First-principles data

crystal; space group; system; theory; remark; result; measured
BiIn; P4/nmm; -; PET-OMat-S (machine-learned potential); -; volume per atom 31 Å^3/atom; volume 29.88 Å³/atom (diffraction)
C; Fmmm; isolated sheet, 3L; optB88-vdW; -; energy of cleavage 0.5 J/m²; -
MoSSe; -; neutral Mo-on-Se antisite in a sheet, 36-atom cell; hybrid DFT (HSE06); doubtful; IP 6.1 eV; -
RuNbO4; Cmmm; N substituting for O (next to 2 Nb and 1 Ru), 1 in 16; SevenNet-l3i5 (machine-learned potential); -; energy of substitution 2.9 eV; -
HgS; P63mc; -; DFT (PBE); -; "unit-cell edge length a 4.237 Å; lattice parameter c 20.77 Å"; -
BiO₁₀P₂Sb; P-1; -; DFT (PBEsol); -; hole conductivity effective mass (directional harmonic mean) 2.856 mₑ; -
ordered Mg₀.₅Hg₀.₅F₂; Cmmm; -0.8% biaxial strain in the (100) plane, {110} in the parent tetragonal cell; DFT (PBE); -; "unit-cell edge length a 7.213 Å; b lattice parameter 7.229 Å; lattice parameter c 3.274 Å"; -
ordered Ga₀.₅Al₀.₅N; P3m1; -; RPBE; doubtful: it includes the strain energy of another functional's geometry; E_form -0.7 eV/atom; -